First-principles data

## PbSe2 [I4/mcm, #140], sulfur substituting for selenium (SSe), 1 in every 16 substituted
HISS results
computed largest eigenvalue gap in the neighborhood of the Fermi level: 0.459 eV
computed HOMO-LUMO gap: 0.459 eV

## Ti3AuH3 [Pm-3n], Bi substituting for Ti, 1 in 12
DFT-r2SCAN results
DOS within ~0.4 eV of EF: 0.546 states/eV per atom

## La2AsSb [P4/mmm, #123], (110) facet, slab thickness = 18.9 Å
DFT-r2SCAN results
⟨dNN⟩: 3.125 angstrom
vertical distance between the film's topmost and bottommost nuclei: 16.34 angstrom
shortest nearest-neighbor distance: 2.997 angstrom

## Hf4SnS7Se3 [P3m1, #156], bismuth substituting for hafnium (BiHf) (site 3 of 4), 1 in every 12 substituted
TASK results
computed largest eigenvalue gap in the neighborhood of the Fermi level: 1.151 eV
computed HOMO-LUMO gap: 0.000 eV

## HfZr4Zn3 [P4/mmm], Ti substituting for Zr (next to 4 Hf, 4 Zn and 4 Zr), 1 in 16
N12 results
DOS within ~0.4 eV of EF: 0.853 states/eV per atom

## RaAg2SnS4 [I222, #23], (010) facet, slab thickness = 10.8 Å
DFT-r2SCAN results
γ_surf: 0.30 J m⁻²

## In2Se [P63/mmc], (0001) surface, 16.9 Å film
r²SCAN+SOC results
work function Φ: 3.47 eV

## Ag2Zn5Al [I4/mmm, #139], neutral zinc monovacancy (VZn) (next to 4 Ag and 8 Zn), calculated in a cell of 32 atoms
r²SCAN+SOC results
DOS within ~0.4 eV of EF: 0.281 states/eV per atom

## BaSr2Zn4 [Immm, #71]
DFT-r2SCAN results
DOS within ~0.2 eV of EF: 0.823 states/eV per atom

## BaMnP2S8 [P-3]
MACE-MPA-0 (machine-learned potential) results
C44: 15.68 GPa
Voigt-Reuss-Hill Poisson ratio ν_VRH: 0.213
longitudinal wave velocity of the polycrystalline aggregate: 4.049 km/s
transverse sound velocity vt of the polycrystalline aggregate: 2.445 km/s
ΘD (elastic): 287.0 K

## TaNiGe [Pnma, #62], (100) facet, slab thickness = 6.2 Å
DFT-HSE06 results
computed band-gap energy: 0.00 eV

## orthorhombic GeSe
r²SCAN+rVV10 results
length of lattice vector a: 10.99 angstrom
cell parameter along the b axis: 3.794 angstrom
c-axis lattice parameter: 4.561 angstrom
experiment: a = 10.833, b = 3.836, c = 4.395 Å (orthorhombic alpha-GeSe, single crystal, 250.7 K, Pnma setting, single-crystal XRD, on the paper's own axes)